Computed values

HfRe [P-6m2] / PBE / mean atomic volume: 18 Å³/atom
tetragonal PtIn2 [I4/mcm] / PBE / mean atomic volume: 21 Å³/atom [measured: PtIn2 (Fm-3m): volume = 21.37 Å³/atom (diffraction)]
tetragonal ordered Hf0.5Zr0.5O2 [P-4m2], external pressure of 6 GPa / PET-OMat-S (machine-learned potential) / mean atomic volume: 11 Å³/atom
zincblende GaP [F-43m] / PBE+D3(BJ) / mean atomic volume: 21 Å³/atom [measured: volume = 20.24 Å³/atom (diffraction)]
cubic TaMo3C4 [Pm-3m] / PBE / mean atomic volume: 11 Å³/atom
NaReO4 [I41/amd] / PBEsol / mean atomic volume: 17 Å³/atom
HfMn6Sn6 [P6/mmm], +1.5% biaxial strain in the (0001) plane / PET-OMat-S (machine-learned potential) / mean atomic volume: 18 Å³/atom
ZnNi2O4 spinel, under biaxial strain of +1% in the (111) plane / CHGNet 0.3.0 (machine-learned potential) / mean atomic volume: 10 Å³/atom